When PbHfO3 (lead hafnate) (R3m) is calculated with HSE06 with spin-orbit coupling, the uniaxial spin fraction at the CB edge (HSE06) is 50 %, the HSE06 spin splitting at the conduction band minimum is 11 meV, the bandgap calculated using HSE06 with SOC is 3.80 eV, the uniaxial share of the spin texture around the valence band maximum, calculated with HSE06 is 95 %, the HSE06 spin splitting at the valence band maximum is 13 meV and the Rashba parameter at the conduction band minimum (HSE06) is 0.32 eV Å. As measured, PbHfO3 (perovskite, Pbam) has a band gap of 3.4 eV (optical measurement).

When Au4SnSb3 (Imm2) is calculated with phonons alone in PBEsol, at 300 K, the electron mean free path λ (300 K) is 6.3 nm.

When Ba2CrSe2Br2 (I4/mmm) is calculated with DFT-HSE06, the computed E_gap is 2.24 eV.

When LiPd2H2 (I4/mmm) is calculated with anisotropic Eliashberg theory in PBEsol, the superconducting transition temperature from anisotropic Eliashberg theory is 1.6 K.

When PbLaLuS4 (Pnma) is calculated with DFT-PBEsol, the electronic dielectric constant is 8.72, the min. optical phonon freq. (Γ point) is 32 cm-1, the wavenumber of the highest vibrational mode at the Brillouin zone center with TO–LO splitting is 313 cm-1 and the average polar-mode frequency ⟨ω⟩ is 114 cm-1.

When K3AgBr4 (R3m) is calculated with DFT-r2SCAN, the electronic dielectric constant is 2.73.

When K2SnBr6 (potassium hexabromostannate) (P21/c) is calculated with DFT-HSE06, the computed smallest direct band-gap energy E_g,dir is 2.81 eV and the computed band gap with SOC is 2.74 eV.

We ran DFT-r2SCAN on CaNCl (C2/m) and found that its cell volume per atom is 20.4 Å^3/atom.